DFT results

Formula & Symmetry & Functional & Volume [Å³ per atom] & experimental value \\
\hline
PdCaH$_{2}$ & No. 123 & r²SCAN+rVV10 & 11.8 & - \\
RuLu$_{2}$Li & No. 225 & r²SCAN & 19.3 & - \\
BaSrScAlPo5 & Pnma & r²SCAN+rVV10 & 35.5 & - \\
InTeO$_{3}$Cl & No. 14 & HSE06+D3 & 16.1 & volume = 16.45 Å³/atom (293 K, diffraction) \\
Na3DyCl6 & P-31c & r²SCAN+rVV10 & 25.8 & Na3DyCl6 (P21/c): volume = 25.48 Å³/atom (293 K, diffraction) \\
Ti$_{4}$N$_{5}$ & No. 2 & r²SCAN & 10.2 & - \\
TaCeC$_{2}$ & No. 62 & PBEsol & 13.9 & - \\
ReOs & Pmma & PBE & 14.6 & - \\
Li8HgCd3Cl16 & Pmmm & r²SCAN+rVV10 & 20.3 & - \\
LuAgS$_{2}$ & No. 109 & r²SCAN & 21.0 & - \\
HfCaN$_{2}$ & No. 166 & r²SCAN & 13.0 & - \\
LaB$_{6}$ & No. 221 & PBE & 10.2 & volume = 10.26 Å³/atom (diffraction) \\
LaGeSi & I41md & PBEsol & 22.1 & - \\
Hf$_{4}$N$_{5}$ & No. 87 & r²SCAN & 12.6 & - \\
IrB$_{2}$ & No. 12 & r²SCAN+rVV10 & 9.4 & - \\
Na$_{2}$CO$_{3}$ & No. 12 & r²SCAN+rVV10 & 11.0 & volume = 11.56 Å³/atom (295 K, diffraction) \\